When Ba2LaTaO6 in C2/m is calculated with SevenNet-0 (machine-learned potential), the volume is 16.6 Å³/atom. Measurements on unstrained SiC (6-layer polytype, P63mc) find a volume of 10.36 Å³/atom (diffraction). We ran r2SCAN+D3(BJ) on 6H-carborundum (+3% biaxial strain in the (11-20) plane) and found that its volume is 10.8 Å³/atom. We ran PET-OMAD-S (machine-learned potential) on Zn₃In₂O₆ in R3m (-1.5% biaxial strain in the (0001) plane) and found that its volume is 12.5 Å³/atom. We ran rVV10 on Hf₂TaSe₄Te₂ in P3m1 (+1% uniaxial strain along [1-100]) and found that its volume is 26.6 Å³/atom.